Calculated properties

Experimentally, undoped CdGa2Se4 (I-4) has a band gap of 2.43 eV. When Ge_Ga (site 1 of 2) in defect chalcopyrite cadmium gallium selenide in No. 82 (site fraction 1/10) is calculated with HSE06, the calculated widest gap in the density of states around E_F is 1.395 eV, the calculated occupied-unoccupied gap is 0.587 eV, the total magnetization of the cell is 1 μB and the maximum spin magnetic moment on a single atom is 0.137 μB. Measurements on undoped ThO2 (Fm-3m) find a band gap of 5.75 eV. We ran r²SCAN on H_O in thorium dioxide in No. 225 (site fraction 1/16) and found that its calculated widest gap in the density of states around E_F is 4.522 eV and its calculated occupied-unoccupied gap is 0.000 eV. When Hf2TiSnO8 in No. 71 is calculated with PBEsol+U, the calculated widest gap in the density of states around E_F is 1.987 eV and the calculated occupied-unoccupied gap is 1.987 eV. Experiment gives undoped Y2O3 (Ia-3) a band gap of 5.6 eV (approximate). When a neutral Y interstitial in A-type Y2O3 in P-3m1 (30-atom cell) is calculated with HSE06, the calculated widest gap in the density of states around E_F is 4.447 eV and the calculated occupied-unoccupied gap is 0.000 eV. We ran HSEsol on neutral V_O (site 6 of 10) in In4AsPO10 in No. 1 (calculated in a cell of 32 atoms) and found that its calculated widest gap in the density of states around E_F is 2.537 eV and its calculated occupied-unoccupied gap is 2.537 eV. When HfTiGe2O8 in No. 71 is calculated with PBE0, the calculated widest gap in the density of states around E_F is 3.928 eV and the calculated occupied-unoccupied gap is 3.928 eV. We ran HSE06@PBE on Si_Hf (site 2 of 2) in Hf3ZrO8 in No. 115 (x_Si = 16.7%) and found that its calculated widest gap in the density of states around E_F is 6.475 eV and its calculated occupied-unoccupied gap is 6.475 eV. When GeSi3 in R3m is calculated with GFN1-xTB (tight binding), the calculated widest gap in the density of states around E_F is 0.325 eV and the calculated occupied-unoccupied gap is 0.325 eV. We ran GGA-PBE on InAlPAs in No. 25 and found that its calculated widest gap in the density of states around E_F is 0.886 eV and its calculated occupied-unoccupied gap is 0.886 eV. We ran GGA-PBE on HfTi3O8 in No. 10 and found that its calculated widest gap in the density of states around E_F is 2.020 eV and its calculated occupied-unoccupied gap is 2.020 eV. When neutral V_Hf in Ba3ZrHf2O9 in No. 123 (calculated in a cell of 30 atoms) is calculated with r²SCAN, the calculated widest gap in the density of states around E_F is 3.121 eV and the calculated occupied-unoccupied gap is 0.000 eV. When a neutral Sb vacancy (site 1 of 2) in Sb2As2Se3Te3 in Cm (30-atom cell) is calculated with LDA, the calculated widest gap in the density of states around E_F is 0.312 eV and the calculated occupied-unoccupied gap is 0.000 eV. In experiments on undoped ZnO (P63mc), the band gap is 3.25 eV. When a neutral O vacancy in wurtzite ZnO in P63mc (36-atom cell) is calculated with HSE06@PBE, the calculated widest gap in the density of states around E_F is 2.531 eV and the calculated occupied-unoccupied gap is 2.531 eV. When a vanadium dopant on a W site (site 2 of 4) in W4S5Se3 in No. 156 (site fraction 1/12) is calculated with PBE+D3(BJ), the calculated widest gap in the density of states around E_F is 0.259 eV and the calculated occupied-unoccupied gap is 0.000 eV. As measured, GaAs0.5Sb0.5 (alloy, F-43m) has a band gap of 0.81 eV. We ran PBEsol0 on CuAu-ordered Ga2SbAs in No. 115 and found that its calculated widest gap in the density of states around E_F is 0.862 eV and its calculated occupied-unoccupied gap is 0.862 eV. When Sb_Sn (site 2 of 2) in SnSiO4 in No. 3 (site fraction 1/6) is calculated with GGA-PBE, the calculated widest gap in the density of states around E_F is 1.325 eV and the calculated occupied-unoccupied gap is 0.389 eV.